Computed values

Calculations on rhombohedral Ba$_{3}$Lu$_{4}$O$_{9}$ (space group R3) with PET-OMat-S (machine-learned potential) yield a V/N of 16.4 A^3/atom. Experimentally, it has a volume of 16.24 Å³/atom (diffraction).

With GFN1-xTB (tight binding), we obtain for cubic InN (uniaxially strained by +1% along [110]) a V/N of 17.5 A^3/atom. Experimentally, unstrained InN (P63mc) has a volume of 15.39 Å³/atom (diffraction).